DFT results

Task: estimate the DFT-PBEsol result for NaMoO3 in Pm-3m, #221 (remark: doubtful).
Answer: near-Fermi-level density of states (DOS, window half-width ≈ 0.2 eV) 0.198 states/eV per atom

Task: estimate the PET-OMat-S (machine-learned potential) result for K5AgS3 in P-62m, #189 (under biaxial strain of +0.5% in the (0001) plane).
Answer: strain energy 0.296 meV atom⁻¹ and avg. in-plane stress (+ = tension) 0.271 GPa

Q: What does DFT-PBE give for RuNi2Si6 in Immm, #71?
A: The near-Fermi-level density of states (DOS, window half-width ≈ 0.2 eV) is 0.238 states/eV per atom.

Task: estimate the PET-OMat-S (machine-learned potential) result for FeCo2NiB4 in Pm, #6 ((010) in-plane biaxial strain of +2%, no out-of-plane cell relaxation).
Answer: strain energy 10.81 meV atom⁻¹ and avg. in-plane stress (+ = tension) 10.61 GPa

Q: What does DFT-PBE give for WC-type niobium(III) nitride?
A: The formation energy per atom is -1.17 eV per atom.
As measured, NbN (hexagonal) has a formation enthalpy of -56.8 kcal/mol.

Task: estimate the SCAN result for a sheet of GeS2 (remark: doubtful: the result may have an error that comes from the set-up or the analysis; without LO-TO splitting).
Answer: highest Γ-point phonon frequency 465 cm^-1

Task: estimate the RPBE result for Pb2ZrRuO6 in Fm-3m, #225.
Answer: near-Fermi-level density of states (DOS, window half-width ≈ 0.2 eV) 0.290 states/eV per atom, spin polarisation near the Fermi level -98.39 % and max. atomic spin moment ms 1.092 μB

Task: estimate the DFT (LDA) result for Si3CSn2 in P3m1, #156.
Answer: mean atomic volume 20.8 A^3/atom

Q: What does DFT-PBEsol give for CsRbSnI6 in P42/mmc?
A: The formation energy per atom is -1.10 eV per atom.

Q: What does GLLB-SC give for indium pyrosilicate in C2/m, #12 (uniaxial strain ∥ [100]: +2.4%, transverse dimensions constant)?
A: The theoretical VBM–CBM gap is 5.25 eV.

Q: What does revTPSS give for Sr3HfZr2O9 in P4/mmm, #123?
A: The CBM effective mass is 0.50 mₑ.

Q: What does DFT-PBE give for ScInN2 in P4/mmm, #123?
A: The CBM effective mass is 0.09 mₑ.

Task: estimate the DFT-PBEsol result for CdSiAs2 in R3m (+2.4% biaxial strain in the (0001) plane).
Answer: near-Fermi-level density of states (DOS, window half-width ≈ 0.2 eV) 0.267 states/eV per atom, strain energy 8.961 meV atom⁻¹ and avg. in-plane stress (+ = tension) 2.454 GPa

Q: What does HSEsol give for Ba3HfTi2O9 in P4mm, #99?
A: The theoretical minimum direct energy gap is 3.301 eV.

Task: estimate the r²SCAN+D3(BJ) result for ReO3-type aluminium trifluoride.
Answer: mean atomic volume 11.8 A^3/atom
Experiment gives AlF3 (R-3c) a volume of 10.90 Å³/atom (diffraction).

Q: What does PBE+D3 give for In4Te2SeS in P3m1, #156 (remark: doubtful: it includes the strain energy of another functional's geometry)?
A: The formation energy per atom is -0.42 eV per atom.